First-principles data

Crystal & Space group & System & Method & Result & measured \\
\hline
Al2O3 & R3m & (11-20) surface, 7.5 Å film & DFT (PBEsol) & E_surf 1.67 J m⁻² & Al2O3 (phase not stated): mean surface energy = 0.905 J/m² (face) \\
Rh2CoNi2Al5 & C2/m & - & DFT (PBEsol) & lowest optical-branch frequency at the BZ center (negative for an imaginary mode) 129.0 cm^-1 & - \\
ordered HgS0.5Te0.5 & #160 & Cu substitutional on Hg (next to 1 S and 3 Te), 1 in 14 & DFT (PBEsol) & ΔE_sub -0.07 eV & - \\
ordered Hf0.25Zr0.75C & #65 & Y substitutional on Hf, under -2.4% of biaxial strain in the (110) plane, 1 in 4 & DFT (r2SCAN) & ΔE_sub 2.31 eV & - \\
Ba2O6PbTi & #225 & - & DFT (PBE) & calculated maximum gap around the Fermi energy 1.576 eV; calculated HOMO-LUMO energy gap ΔE_HL 1.576 eV & - \\
CuW & #123 & - & DFT (PBE) & cell parameter a 2.646 Å; lattice constant c 4.029 Å; mass density 14.57 g/cm^3; average distance from each atom to its closest neighbor 2.646 Å; shortest interatomic distance 2.646 Å & - \\
pyrite-type P2Si & #205 & B substitutional on P, 1 in 16 & PET-OMat-S (machine-learned potential) & ΔE_sub 1.64 eV & - \\
NbPS & #71 & - & DFT (PBEsol) & cell volume per atom 15.8 Å³/atom & volume = 16.08 Å³/atom (diffraction) \\
AlKMo2O8(10-10) slab & #164 & 9.7 Å film & HSE06@PBE & calculated bandgap 2.13 eV & - \\
SSeW & #160 & - & SevenNet-0+D3(BJ) (machine-learned potential) & cell volume per atom 18.5 Å³/atom & - \\
GaInO6Sc2 & #146 & - & DFT (PBEsol) & E_form -2.69 eV per atom & - \\
GeSi11 & #156 & As substitutional on Ge, 1 in 4 & MACE-MPA-0 (machine-learned potential) & ΔE_sub -0.04 eV & - \\
W(111) slab & - & 7.4 Å film & DFT (PBE) & average DOS within approximately ±0.2 eV of the Fermi level 0.908 states/eV per atom & - \\
GeN2OSi(100) slab & #4 & 4.8 Å film & DFT (r2SCAN) & electron affinity 3.80 eV & - \\
AlGaN3Sc & #107 & - & PET-MAD-S 1.6 (machine-learned potential) & cell volume per atom 9.7 Å³/atom & - \\
MnAlGe & - & (100) film, about 8 Å thick, with Cr for the outermost Mn & optB86b-vdW & average DOS within approximately ±0.2 eV of the Fermi level 0.551 states/eV per atom; spin polarization P close to the Fermi level -4.40 %; maximum local spin moment 2.378 μ_B & - \\